Calculated properties

When MgCrF₆ [P312] is calculated with DFT-PBEsol, the volume per atom is 11.3 Å3/atom. When MgCrF6 (R-3) is measured, the volume is 12.29 Å³/atom (diffraction).

We ran DFT-HSE06 on the (101̄0) surface plane of silver fluoride (AgF) [P6₃/mmc] (5.3 Å film) (remark: doubtful: the cell's symmetry or starting geometry may have kept it from a lower structure) and found that its calculated E_g is 1.37 eV. In the lab, bulk AgF (Fm-3m) shows a band gap of 2.8 eV (4.8 K).

We ran PET-OMAD-S (machine-learned potential) on the Br_S defect (site 4 of 4) in TaPt₃S₄Se₄ [P3m1] (1 in 12) (remark: doubtful: it includes the strain energy of another functional's geometry) and found that its substitution energy E_sub is -0.07 eV.

We ran DFT-PBEsol on the (110) surface plane of FePt₄Zn [P4/mmm] (7.7 Å film) and found that its density of electronic states g(E) within roughly 0.2 eV on either side of the Fermi level is 0.777 states/eV per atom, its spin polarization near the Fermi level is -16.96 % and its largest atomic spin magnetic moment is 3.192 μB.